Computed values

PET-OMAD-S (machine-learned potential) run on MgCdIn4Te8 [F-43m, #216] finished: bulk modulus = 42 GPa
MACE-MPA-0 (machine-learned potential) run on Mn2PtNi5 [Cmmm, #65] finished: volume = 12 Å³/atom
MACE-MPA-0 (machine-learned potential) run on CdTiSb2 [P3m1, #156] (remark: doubtful: it relaxed to a cell whose proportions differ from the given one's by over 8%) finished: formation energy = 0.0 eV/atom
r2SCAN meta-GGA run on TaW2Mo2 [C2/m], -0.8% biaxial strain in the (001) plane finished: lattice constant a = 13.05 Å, lattice constant b = 4.457 Å, lattice constant c = 2.793 Å, density = 15.30 g/cm³, mean distance to the nearest neighbour = 2.716 Å, shortest distance from Mo to its first shell of neighbours = 2.707 Å
ADP (force field) run on fcc copper, at 3 GPa finished: volume = 12 Å³/atom [observed: Cu (Fm-3m) at ambient pressure: volume 11.49 Å³/atom (180 K, diffraction)]
PBE0@PBE run on Al2TeSe [P3m1, #156] finished: computed band gap = 2.3 eV
DFT (PBE) run on marcasite-type ruthenium diantimonide [Pnnm, #58] (remark: without LO-TO splitting) finished: highest zone-center phonon = 234 cm-1
DFT (PBEsol) run on C11b Cr2Al finished: volume = 12 Å³/atom
DFT (PBE) run on sodium thioarsenate [P-42_1c, #114], -1.2% biaxial strain in the (100) plane finished: computed band gap = 1.4 eV
DFT (PBE) run on GaAl3B2As6 [Cm, #8] finished: volume = 20 Å³/atom
DFT (PBEsol) run on NiFe2 [Fm-3m, #225] finished: largest spin moment on one atom = 2.727 μB, Drude plasma energy (mean over directions) = 5.365 eV, resistivity times mean free path, ρλ (mean over directions) = 7.544 10⁻¹⁶ Ω m²
HSEsol run on BaPbRu2O6 [Imm2, #44] finished: computed band gap = 0.0 eV
DFT-LDA run on Mg2ZnO3 [P3m1, #156], -0.8% biaxial strain in the (0001) plane finished: volume = 11 Å³/atom
PBE+D3(BJ) run on arsenic(III) telluride [C2/m, #12], +1.6% uniaxial strain along [100] (remark: without LO-TO splitting) finished: highest zone-center phonon = 192 cm-1 [observed: unstrained As2Te3 (alpha, monoclinic, C2/m): highest zone-centre phonon 200 cm⁻¹ (powder, 300 K, Raman spectroscopy)]
DFT (PBEsol) run on orthorhombic magnesium germanium nitride [Pna2_1, #33], +1% biaxial strain in the (001) plane finished: lattice constant a = 5.554 Å, lattice constant b = 6.686 Å, lattice constant c = 5.140 Å, density = 4.348 g/cm³, mean distance to the nearest neighbour = 1.921 Å, shortest distance from N to its first shell of neighbours = 1.858 Å [observed: MgGeN2 (Pna21): a = 5.502, b = 6.625, c = 5.184 Å (293 K, powder XRD, on the paper's own axes); unstrained MgGeN2 (Pna21): density 4.41 g/cm³ (X-ray density, X-ray powder diffraction)]
GFN1-xTB (tight binding) run on WSeS, sheet, +1.5% uniaxial strain along a shortest lattice vector finished: electron effective mass = 0.42 m_e
DFT (PBE) run on BaHg [Pm-3m], +2% biaxial strain in the (001) plane (remark: without LO-TO splitting) finished: highest zone-center phonon = 63 cm-1
WC run on PtCrO2 [C2/m, #12] finished: density of states within about 0.4 eV of the Fermi level = 0.181 states/eV per atom, largest spin moment on one atom = 2.373 μB
MACE-MPA-0 (machine-learned potential) run on Hf2SnGeO8 [Cmm2] finished: volume = 12 Å³/atom
PBE+U run on Ag2FeNiO4 [C2/c] finished: computed gap between filled and empty bands at the mesh's k-points, which can be wider than the band gap (0 if under 0.1 eV) = 0.00 eV
RPBE run on BiSbSe3, sheet finished: ionization potential = 5.7 eV
DFT (PBE) run on HfNbO4 [R-3m], on the lattice of HfTiO4 finished: density of states within about 0.2 eV of the Fermi level = 0.985 states/eV per atom
DFT (PBEsol) run on LaB6 [Pm-3m], +1.5% biaxial strain in the (001) plane finished: density = 4.667 g/cm³, mean distance to the nearest neighbour = 1.866 Å, shortest distance from B to its first shell of neighbours = 1.648 Å, longest distance from B to its first shell of neighbours = 1.779 Å, strain normal to the (001) plane = -0.159 % [observed: unstrained LaB6 (cubic, Pm-3m): density 4.76 g/cm³ (298 K)]
DFT (PBE) run on AgCuZn2 [P4/mmm], +3% uniaxial strain along [110] finished: computed band gap = 0.0 eV
PET-MAD-S 1.6 (machine-learned potential) run on OsPBi [Pmn2_1, #31] finished: volume = 19 Å³/atom
MACE-MPA-0 (machine-learned potential) run on In6ScBN8 [P-42m, #111] (remark: without LO-TO splitting) finished: highest zone-center phonon = 696 cm-1
PET-MAD-S 1.6 (machine-learned potential) run on In2GaAlSb4 [P3m1, #156], +1.2% biaxial strain in the (0001) plane finished: energy relative to the unstrained cell = 2.917 meV/atom, mean in-plane stress, positive in tension = 1.191 GPa
PET-OMat-S (machine-learned potential) run on nickel monosilicide [Pmmn, #59], -2.25% uniaxial strain along [100] finished: energy relative to the unstrained cell = 1.574 meV/atom, uniaxial stress, positive in tension = -1.322 GPa
AM05 run on CoNiCuAl3 [Amm2, #38] finished: density of states within about 0.2 eV of the Fermi level = 0.443 states/eV per atom
DFT (PBEsol) run on TaW2Mo [P2/m, #10], +2.25% biaxial strain in the (001) plane finished: density of states within about 0.2 eV of the Fermi level = 0.410 states/eV per atom, mean Fermi velocity = 7.239 10⁵ m/s, energy relative to the unstrained cell = 22.56 meV/atom, mean in-plane stress, positive in tension = 9.745 GPa
DFT-LDA run on TaMoCo4Ni2 [Amm2, #38], -0.8% biaxial strain in the (010) plane finished: longest distance from Ni to its first shell of neighbours = 2.600 Å, strain normal to the (010) plane = 0.685 %
DFT (PBE) run on Ta2Nb3N5 [Cm, #8], +2% biaxial strain in the (001) plane finished: longest distance from Nb to its first shell of neighbours = 2.292 Å, strain normal to the (001) plane = -1.121 %